Simulation summary

When YBiIn<sub>2</sub>O<sub>6</sub> [#164] (+3% biaxial strain in the (0001) plane) is calculated with DFT (PBEsol), the m<sub>e</sub>* is 0.55 mₑ.
We ran DFT (PBE) on ordered Ga<sub>0.5</sub>Al<sub>0.5</sub>Sb [#115] (remark: doubtful) and found that its m<sub>e</sub>* is 0.03 mₑ.
When YSc2AlN4 [P1] (P1 order with 58% unlike pairs) is calculated with SCAN, the m<sub>e</sub>* is 0.31 mₑ.
When Cu<sub>2</sub>Cd<sub>3</sub>P<sub>10</sub> [#160] (-1% uniaxial strain along [1-100]) is calculated with DFT (PBE) (remark: doubtful), the m<sub>e</sub>* is 0.24 mₑ.
We ran SCAN on InGaS<sub>3</sub> [#161] and found that its m<sub>e</sub>* is 0.09 mₑ.
We ran DFT (PBEsol) on Be<sub>2</sub>MgZn<sub>2</sub>O<sub>5</sub> [#8] (-1.5% biaxial strain in the (001) plane) and found that its m<sub>e</sub>* is 0.35 mₑ.
When LuYSc2O6 [P4/mmm] is calculated with PW91, the m<sub>e</sub>* is 0.54 mₑ.
We ran optB88-vdW on alpha-Bi<sub>2</sub>SeO<sub>5</sub> (+1.5% uniaxial strain along [001], other dimensions held) and found that its m<sub>e</sub>* is 0.59 mₑ.
We ran DFT (r2SCAN) on ZnGeN<sub>2</sub> [#166] (+1.5% biaxial strain in the (10-10) plane, other dimensions held) (remark: doubtful) and found that its m<sub>e</sub>* is 0.34 mₑ.
We ran DFT (PBEsol) on a sheet of P<sub>2</sub>Se<sub>3</sub> (+2% uniaxial strain in its plane, at right angles to a shortest lattice vector, other dimensions held) and found that its m<sub>e</sub>* is 0.92 mₑ.
When Mg<sub>2</sub>CdCaSe<sub>4</sub> [#8] (+3% biaxial strain in the (001) plane) is calculated with PBE+D3(BJ), the m<sub>e</sub>* is 0.19 mₑ.
We ran vdW-DF on W3MoSe8 [Pmm2] (+0.75% biaxial strain in the (010) plane) (remark: doubtful) and found that its m<sub>e</sub>* is 0.77 mₑ.
When Ce<sub>2</sub>TiO<sub>6</sub> [#164] is calculated with DFT (PBEsol) (remark: doubtful), the m<sub>e</sub>* is 3.92 mₑ.
When Hf<sub>2</sub>ZrTiS<sub>8</sub> [#25] (at 4.5 GPa) is calculated with PBE+U, the m<sub>e</sub>* is 0.57 mₑ.
We ran GLLB-SC on Mg<sub>5</sub>ZnO<sub>6</sub> [#157] (+3% biaxial strain in the (10-10) plane) and found that its m<sub>e</sub>* is 0.42 mₑ.
We ran DFT-LDA on MgCdZn<sub>2</sub>O<sub>4</sub> [#156] and found that its m<sub>e</sub>* is 0.15 mₑ.
As measured, BiI (C2/m) has an electron mass of 0.15 m_e (2.6e+18 carriers per cm³, in the basal plane, Shubnikov-de Haas cyclotron mass). We ran PBE+D3(BJ) on beta-BiI [C2/m] and found that its m<sub>e</sub>* is 0.16 mₑ.
When Lu<sub>4</sub>AlNbO<sub>10</sub> [#9] (+4.5% biaxial strain in the (001) plane) is calculated with DFT (PBE), the m<sub>e</sub>* is 0.49 mₑ.
When Pb<sub>2</sub>ZnSe<sub>3</sub> [#156] is calculated with rev-vdW-DF2, the m<sub>e</sub>* is 0.41 mₑ.
When ordered Zr<sub>0.5</sub>Ti<sub>0.5</sub>O<sub>2</sub> [#115] is calculated with TPSS (remark: doubtful), the m<sub>e</sub>* is 1.08 mₑ.
We ran DFT (PBEsol) on Sc<sub>5</sub>BN<sub>6</sub> [#156] and found that its m<sub>e</sub>* is 0.41 mₑ.
When Cs<sub>2</sub>SnPbI<sub>6</sub> [#83] is calculated with DFT (PBEsol), the m<sub>e</sub>* is 0.16 mₑ.
We ran DFT (PBE) on ordered Ga<sub>0.2</sub>Al<sub>0.8</sub>Sb [#8] (+2.4% biaxial strain in the (100) plane, other dimensions held) and found that its m<sub>e</sub>* is 0.04 mₑ.
We ran DFT (PBEsol) on Sr<sub>2</sub>ZrSnO<sub>6</sub> [#87] and found that its m<sub>e</sub>* is 0.51 mₑ.